Simulation summary

Q: What does DFT-LDA give for the ZrTiN2(11-20) surface in #166 (d_slab = 9.3 Å)?
A: The work function φ is 3.1 eV.

Q: What does DFT-LDA give for the (110) surface of AlSb in F-43m (6.6 Å film)?
A: The E_surf is 0.8 J m-2.

Q: What does GGA-PBEsol give for a neutral P antisite on the Sb site in Al4N2SbP in #6 (32-atom supercell, referenced to the pure elements) (remark: doubtful: it includes the strain energy of another functional's geometry)?
A: The E_f is -1.4 eV.

Task: estimate the GGA-PBEsol result for a (111) film of La2MnGa6 (about 10 Å thick (on the ordered crystal's own axes), with Ge for the outermost Ga).
Answer: magnetic moment per atom 0.3 μB/atom

Task: estimate the DFT-LDA result for the Si9C(100) surface in #44 (d_slab = 7.3 Å) (remark: doubtful: it includes the strain energy of another functional's geometry).
Answer: E_surf 1.5 J m-2

Q: What does PBE+D3(BJ) give for Bi2SSeTe in #160?
A: The calculated band gap E_g is 0.2 eV.

Experiment gives bulk Si (4-layer polytype, P63/mmc) a band gap of 1.2 eV (optical transmission).
Task: estimate the HSE06@PBE result for the hexagonal diamond Si(0001) surface (15.8-Å-thick slab passivated with hydrogen).
Answer: calculated band gap E_g 1.2 eV

Task: estimate the r²SCAN result for the Cd2HgSTe2(010) surface in #44 (d_slab = 8.9 Å).
Answer: average nearest-neighbor distance ⟨d_NN⟩ 2.666 Å, film thickness measured between the outermost atomic centers 7.338 Å and shortest interatomic contact 2.489 Å

Task: estimate the GGA-PBE result for the CrMnTe2(110) surface in #123 (d_slab = 11.5 Å).
Answer: average nearest-neighbor distance ⟨d_NN⟩ 2.805 Å, film thickness measured between the outermost atomic centers 8.943 Å and shortest interatomic contact 2.749 Å

Q: What does DFT-LDA give for a Te atom occupying a Se lattice site in Li4SrSe2Br2 in #123 (1/8 substitution) (remark: doubtful: it includes the strain energy of another functional's geometry)?
A: The substitution energy is 1.1 eV.

Q: What does DFT-LDA give for the (001) surface of Ru2Al3 in I4/mmm (14.2 Å film) (remark: doubtful: the k-mesh, or the interpolation on it, may be too coarse)?
A: The work function φ is 3.5 eV.

Q: What does GGA-PBE give for a neutral O interstitial in WO3 in P-421m (32-atom cell, O-rich) (remark: doubtful: it includes the strain energy of another functional's geometry)?
A: The E_f is 3.4 eV.

Q: What does GGA-PBEsol give for a neutral H interstitial in In in R-3m (27-atom cell, from the pure elements)?
A: The E_f is 0.8 eV.

In the lab, PtBi2 (Pa-3) shows a volume of 25.09 Å³/atom (diffraction).
Task: estimate the GGA-PBE result for pyrite-type PtBi2 in Pa-3.
Answer: average volume per atom 27 Å³ per atom

Q: What does GGA-PBEsol give for the InGaAs2(11-20) surface in #156 (d_slab = 4.1 Å)?
A: The electron affinity (EA) is 3.8 eV.

Task: estimate the GGA-PBE result for the IrCoGeSi(001) surface in #4 (d_slab = 4.8 Å).
Answer: work function φ 4.6 eV

Q: What does HSE give for a Bi atom occupying a Se lattice site in a sheet of Sb2SeTe2 (in-plane biaxial strain ε = +1.2%, substitution fraction 1/7)?
A: The electron affinity (EA) is 5.0 eV.

Q: What does SevenNet-l3i5+D3(BJ) (machine-learned potential) give for the neutral Ge vacancy in hexagonal GeO2 (germanium-rich, 27 atoms/cell)?
A: The E_f is 11.5 eV.

Task: estimate the GGA-PBEsol result for SnGe3 in #160.
Answer: D(E) averaged from about 0.4 eV below to about 0.4 eV above E_F 0.090 states/eV per atom

As measured, Cu (Fm-3m) has a mean surface energy of 1.75 J/m² (in ultra high vacuum or helium).
Q: What does DFT-LDA give for the Cu(001) surface in #225 (d_slab = 7.1 Å) (remark: doubtful: it includes the strain energy of another functional's geometry)?
A: The E_surf is 2.0 J m-2.

Task: estimate the GGA-PBE result for the Heusler Ni2MnSn(110) surface in #225 (d_slab = 6.3 Å).
Answer: magnetic moment per atom 1.1 μB/atom

Task: estimate the GGA-PBE result for the neutral F vacancy in rutile NiF2 in #136 (nickel-rich, 24 atoms/cell).
Answer: E_f 1.6 eV

In experiments on GeSe (R3m), c = 10.01 Å (powder XRD). In experiments on GeSe (orthorhombic, Pnma), the density is 5.6 g/cm³ (298 K).
Q: What does rVV10 give for GeSe in #160?
A: The unit-cell parameter a is 4.012 Å, the c-axis lattice parameter is 10.62 Å, the density is 5.104 g/cc, the average nearest-neighbor distance ⟨d_NN⟩ is 2.692 Å and the average distance between Se and its 3 nearest neighbours is 2.692 Å.

Q: What does GGA-PBEsol give for an In atom occupying a Ti lattice site in rutile TiO2 (+1.2% (001) epitaxial strain, dopant fraction 1/8)?
A: The substitution energy is 6.4 eV.

Task: estimate the GGA-PBE result for InGaAlAs3 in P3m1.
Answer: unit-cell parameter a 4.167 Å and c-axis lattice parameter 10.21 Å

Task: estimate the GGA-PBEsol result for a neutral Al vacancy (next to 8 Al, 2 Mo and 2 Ti) in TiMoAl6 in C2/m (24-atom cell, from the pure elements).
Answer: E_f 1.9 eV

Q: What does DFT-LDA give for Nb3CN2 in Amm2 (remark: doubtful: it includes the strain energy of another functional's geometry)?
A: The formation energy from the elements is -1.1 eV/atom.

Q: What does HSE06@PBE give for the (010) surface of NaLiSb2Se4 in Cm (14.3 Å film)?
A: The calculated band gap E_g is 0.6 eV.

Q: What does GGA-PBE give for the NiB(001) surface in #63 (d_slab = 6.0 Å)?
A: The average nearest-neighbor distance ⟨d_NN⟩ is 1.930 Å, the film thickness measured between the outermost atomic centers is 4.352 Å and the shortest interatomic contact is 1.783 Å.

Task: estimate the GGA-PBE result for the neutral Ba vacancy in double perovskite Ba2NiMoO6 in #225 (30 atoms per supercell).
Answer: average nearest-neighbor outward relaxation at the defect site 0.046 Å and maximum host-atom displacement 0.285 Å

Q: What does optB88-vdW give for TaW3Si8 in #123?
A: The D(E) averaged from about 0.4 eV below to about 0.4 eV above E_F is 0.221 states/eV per atom.

Task: estimate the GGA-PBEsol result for the In5PAs3Sb(11-20) surface in #160 (d_slab = 6.5 Å).
Answer: ionization potential (IP) 4.9 eV